| Crystal | Symmetry | Case | Functional | Calculated band gap [eV] | experiment |
|---|---|---|---|---|---|
| tetragonal LiTl4F5 | I4/m, #87 | - | HSE | 3.3 | - |
| tetragonal BaAg3Ga | I4mm, #107 | - | GGA-PBEsol | 0.0 | - |
| triclinic AlGa3O4 | P1, #1 | - | B3LYP | 3.5 | - |
| cubic ruthenium ditelluride | - | at 3 GPa | HSE | 0.7 | RuTe2 (Pa-3) at ambient pressure: band gap = 0.39 eV (single crystal, optical absorption) |
| orthorhombic BSF | Amm2, #38 | - | HSE06+D3 | 3.8 | - |
| tetragonal FeBi2 | I4/mcm, #140 | - | HISS | 0.0 | - |
| V3Ag | Pm-3n | - | AM05 | 0.0 | - |
| tetragonal Ti4As5 | I4/m, #87 | - | MS-B86bl | 0.0 | - |
| monoclinic Lu4InGaN6 | P2/m, #10 | - | LMBJ | 2.3 | - |
| monoclinic Li2InRhO4 | P2/m, #10 | - | HSE | 3.2 | - |
| triclinic Cd2SnPbGe2P2As2 | P1, #1 | +0.8% biaxial strain in the (100) plane | r²SCAN | 0.0 | - |
| cubic double perovskite strontium aluminum tantalate | - | at 8 GPa | DD-PBE0 | 5.8 | - |
| tetragonal ScHfGa6 | P4/mmm, #123 | - | GGA-PBEsol | 0.0 | - |
| rhombohedral Mg2SSe | R-3m, #166 | +0.5% biaxial strain in the (0001) plane | evGW0@r2SCAN | 3.6 | - |
| tetragonal CsK3H4 | I4/mmm, #139 | - | r²SCAN | 2.9 | - |
| rhombohedral PdCuO2 | R-3m, #166 | - | LAK | 0.0 | - |